Computed values

WMo8 [I4/mmm] (+2.4% biaxial strain in the (100) plane) was studied in r2SCAN meta-GGA, where its mean atomic volume equals 16.2 Å³ per atom.

Within GGA-PBEsol, monoclinic AlGaIn2P4 [Cm] (under biaxial strain of -3.6% in the (100) plane) is found to have a mean atomic volume of 21.6 Å³ per atom.

Within r²SCAN+D3(BJ), trigonal Sn3SeS5 [P3m1] is found to have a mean atomic volume of 23.5 Å³ per atom.

Experimentally, PbBr2 (Pnma) at ambient pressure has a volume of 30.34 Å³/atom (diffraction). Within GGA-PBEsol, cotunnite-type PbBr2 [Pnma] (P = 2 GPa) is found to have a mean atomic volume of 27.9 Å³ per atom.

Within PET-OMAD-S+D3(BJ) (machine-learned potential), rhombohedral SrSb2SnO6 [R3] (uniaxially strained by +3% along [0001]) (remark: doubtful: it relaxed to a cell whose proportions differ from the given one's by over 8%) is found to have a mean atomic volume of 15.1 Å³ per atom.

Within PET-OMAD-S (machine-learned potential), rhombohedral Mg3CdS4 [R-3m] is found to have a mean atomic volume of 18.0 Å³ per atom.

In experiments on BN (F-43m), the volume is 5.91 Å³/atom (diffraction). BN [F-43m] was studied in CHGNet 0.3.0+D3(BJ) (machine-learned potential), where its mean atomic volume equals 5.8 Å³ per atom.

Within SG4, tetragonal PbHgAg2Te4 [I-42m] is found to have a mean atomic volume of 33.6 Å³ per atom.

Within MACE-MPA-0 (machine-learned potential), CuV2O6 [P-1] is found to have a mean atomic volume of 13.5 Å³ per atom.

Within AM05, Ga3BN2P2 [P3m1] is found to have a mean atomic volume of 13.5 Å³ per atom.

rhombohedral AlIn3N4 [R3m] was studied in HISS, where its mean atomic volume equals 13.9 Å³ per atom.

Within PET-OMat-S (machine-learned potential), tetragonal Zn2MgBeS4 [P-42m] (under biaxial strain of -1.5% in the (100) plane) is found to have a mean atomic volume of 19.0 Å³ per atom.

monoclinic Ga6P3NSb2 [Cm] was studied in r2SCAN meta-GGA, where its mean atomic volume equals 21.0 Å³ per atom.

Experiment gives Pt3Zr (Pm-3m) a volume of 15.88 Å³/atom (diffraction). L12 Pt3Zr [Pm-3m] was studied in optB88-vdW, where its mean atomic volume equals 16.6 Å³ per atom.

tetragonal AgKC2 [P4/mmm] (under biaxial strain of -0.75% in the (110) plane) was studied in DFT-LDA, where its mean atomic volume equals 21.7 Å³ per atom.

Within PET-MAD-S 1.6 (machine-learned potential), tetragonal Rh4YP3 [P4/mmm] is found to have a mean atomic volume of 15.0 Å³ per atom.

Within r²SCAN+rVV10, rhombohedral ZnPd2Ba [R-3m] is found to have a mean atomic volume of 22.9 Å³ per atom.

triclinic PtZr3S4Se2Te2 [P1] was studied in rVV10, where its mean atomic volume equals 25.2 Å³ per atom.

cubic GaPtTa [F-43m] was studied in GGA-PBEsol, where its mean atomic volume equals 17.9 Å³ per atom.

Within PET-MAD-S 1.6+D3(BJ) (machine-learned potential), monoclinic SrRa2SeS2 [C2/c] is found to have a mean atomic volume of 33.8 Å³ per atom.

Within rev-vdW-DF2, orthorhombic HfTa2C3 [Immm] is found to have a mean atomic volume of 11.5 Å³ per atom.

Within r2SCAN meta-GGA, monoclinic Mo3Nb2Al [P2/m] is found to have a mean atomic volume of 16.2 Å³ per atom.

Experiment gives GeTe (Fm-3m) a volume of 27.16 Å³/atom (diffraction). Within PET-MAD-S 1.6 (machine-learned potential), cubic GeTe is found to have a mean atomic volume of 26.6 Å³ per atom.

Within GGA-PBEsol, orthorhombic Al2Ga3AsSb4 [Imm2] is found to have a mean atomic volume of 27.5 Å³ per atom.

Within HSE06+D3(BJ), trigonal Al4Ga4TeSe7 [P3m1] (uniaxially strained by +1% along [11-20]) is found to have a mean atomic volume of 24.4 Å³ per atom.

Within HSE06 hybrid DFT, monoclinic HfSn2GeAs4 [Cm] is found to have a mean atomic volume of 29.2 Å³ per atom.

Within optB88-vdW, monoclinic La6Sb3Se2S [C2/m] (uniaxially strained by +3% along [010]) is found to have a mean atomic volume of 32.4 Å³ per atom.

rhombohedral V2TaC2 [R-3m] was studied in HSE06 hybrid DFT, where its mean atomic volume equals 10.9 Å³ per atom.

tetragonal Ir2TaMg [I4/mmm] was studied in OFR2, where its mean atomic volume equals 15.2 Å³ per atom.

Within HSE06 hybrid DFT, monoclinic LaSr2NaSe4 [P2/m] is found to have a mean atomic volume of 29.5 Å³ per atom.

rhombohedral ZnPbSe2 [R3m] was studied in DFT-LDA, where its mean atomic volume equals 25.6 Å³ per atom.

rhombohedral Zn4CdO5 [R3m] (under biaxial strain of +1% in the (0001) plane) was studied in GGA-PBEsol, where its mean atomic volume equals 12.7 Å³ per atom.